crystal & space group & system & theory & remark & result & expt. \\
\hline
MgCdZnWO$_{6}$ & R3 & - & r²SCAN+D3(BJ)-ATM & - & formation energy from the elements -2.14 eV atom⁻¹ & - \\
Cs$_{3}$VO$_{4}$ & Imm2 & - & HSE06+BSE & - & binding energy of the lowest zero-momentum exciton 2.511 eV & - \\
YGaSe$_{3}$ & P3m1 & - & MACE-MPA-0+D3(BJ) (machine-learned potential) & - & formation energy from the elements -1.21 eV atom⁻¹ & - \\
argutite (GeO$_{2}$) & - & biaxial ε$_{∥}$ = -2.25%, (110) plane & r²SCAN & - & unit cell dimension a 4.379 Å; cell length c 2.806 Å; density ρ 6.462 g cm⁻³; average nearest-neighbor distance ⟨d$_{NN}$⟩ 1.850 Å; shortest center-to-vertex distance in the Ge coordination polyhedron 1.839 Å; longest Ge bond length in the first coordination shell 1.918 Å & unstrained GeO2 (P42/mnm): a = 4.396 Å (298 K, X-ray powder diffraction); unstrained GeO2 (tetragonal, P42/mnm): density = 6.3 g/cm³ \\
ZrPt$_{3}$Si$_{2}$ & P6/mmm & in the ZrCo$_{3}$Si$_{2}$ lattice & BEEF-vdW & - & DOS near E$_{F}$ (about ±0.2 eV) 0.461 states/eV per atom & - \\
HfNbZn$_{2}$ & Fm$\bar{3}$m & - & r²SCAN & - & min. optical phonon freq. at Γ (imag. as negative) 147.3 cm^-1 & - \\
Fr$_{2}$Rb$_{2}$CuAg$_{3}$Te$_{4}$ & Cm & - & HSEsol & - & effective mass of electrons 0.13 m_0 & - \\
K2InI5 & C2 & - & PET-MAD-S 1.6 (machine-learned potential) & - & V/N 49.5 Å³ per atom & - \\
L12 Ni$_{3}$Ge & - & - & rVV10 & - & average band velocity magnitude at E$_{F}$ 1.378 10⁵ m/s & - \\
NiCuTe & P4/nmm & - & GGA-PBEsol & - & ρ$_{0λ}$ within the basal plane 11.73 10⁻¹⁶ Ω m²; ρ$_{0λ}$ along c 13.08 10⁻¹⁶ Ω m²; ν$_{VRH}$ 0.349; longitudinal sound speed in the polycrystalline material 4.312 km s⁻¹; transverse elastic wave velocity in the polycrystal 2.078 km s⁻¹; elastic Debye temperature θ$_{D}$ 278.9 K & - \\
SiGe & Pmm2 & - & GGA-PBEsol & - & V/N 21.3 Å³ per atom & - \\
Cd$_{2}$Mn$_{2}$SeTe$_{3}$ & P3m1 & in the Cd$_{2}$Zn$_{2}$SeTe$_{3}$ lattice & HSE & - & maximum site-projected spin moment 4.528 μB & - \\
HfSnS$_{4}$ & Pnc2 & - & GGA-PBEsol & - & transverse elastic wave velocity in the polycrystal 2.279 km s⁻¹; elastic Debye temperature θ$_{D}$ 273.0 K & - \\
MnInGaTe$_{4}$ & I$\bar{4}$ & in the MgInGaTe$_{4}$ lattice & HSE & - & calculated electronic band gap 1.67 eV & - \\
NSe$_{2}$O & P$\bar{1}$ & 1 GPa & r²SCAN+D3(BJ) & without LO-TO splitting & highest optical phonon frequency at Γ 851 cm^-1 & - \\
Sb$_{2}$B$_{3}$P$_{4}$As & R3m & in the Al$_{2}$B$_{3}$P$_{4}$As lattice & r²SCAN & - & min. optical phonon freq. at Γ (imag. as negative) -74.78 cm^-1 & - \\